Computed values

Within PET-OMat-S (machine-learned potential), Nb5Mn5Si6 in P31m (at 4 GPa) is found to have an atomic volume of 14.1 A^3/atom.
InBSb2 in P-4m2, tetragonal was studied in PBE (remark: without LO-TO splitting), where its ω_max(Γ) equals 471 cm-1.
Within PBEsol, In2AlAs2Sb in Imm2, orthorhombic is found to have an atomic volume of 28.4 A^3/atom.
TaMoSe2Te2 in P3m1, trigonal was studied in rev-vdW-DF2, where its electronic density of states near the Fermi level (within about 0.2 eV) equals 0.521 states/eV per atom.
Within SevenNet-l3i5 (machine-learned potential), Cd2OSe in R-3m is found to have an atomic volume of 18.3 A^3/atom.
Within PBEsol, GaAl2B3P6 in P3m1, trigonal is found to have an enthalpy of formation of -0.20 eV/atom.
Within PBEsol, ordered Ga0.5Al0.5P0.25Sb0.75 in Pm, monoclinic is found to have a bulk modulus B_0 of 57 GPa.
Within PBEsol, ordered Hg0.25Mg0.75S0.5Se0.5 in Cmm2, orthorhombic (remark: doubtful) is found to have a harmonic average of the effective mass of holes over crystal directions of 0.414 m₀.
CsCNTe in Pnma was studied in PBE+D3(BJ), where its computed band-gap energy equals 3.04 eV.
MnCoPd3Ni3 in P-4m2, tetragonal was studied in PBE, where its electronic density of states near the Fermi level (within about 0.2 eV) equals 0.977 states/eV per atom, its spin polarization around the Fermi energy equals -66.82 % and its largest local magnetic moment (spin contribution) equals 3.495 Bohr magnetons.
Y3LuO6 in R3, rhombohedral (biaxial ε_∥ = +3.6%, (0001) plane) was studied in LDA, where its computed band-gap energy equals 3.61 eV.
cubic NbC was studied in RPBE (remark: without LO-TO splitting), where its ω_max(Γ) equals 512 cm-1. Experimentally, it has a zone-centre TO phonon of 17 THz (zone-centre optical mode, TO and LO not distinguished).
Within PBEsol, Sr2BiTaO6 in Pmm2, orthorhombic (at a pressure of 8 GPa) is found to have a d_max from Sr to its first coordination shell of 2.980 Å and a change in cell volume of -9.756 %.
NbAs in I41md, tetragonal was studied in WC, where its atomic volume equals 17.2 A^3/atom. Measurements on it find a volume of 17.39 Å³/atom (diffraction).
Within PBE0, a sheet of MgCdI4 is found to have a computed band-gap energy of 4.08 eV.
ordered Ta0.25Nb0.75As0.5P0.5 in Cm, monoclinic was studied in PBE (remark: doubtful: it includes the strain energy of another functional's geometry), where its enthalpy of formation equals -0.82 eV/atom.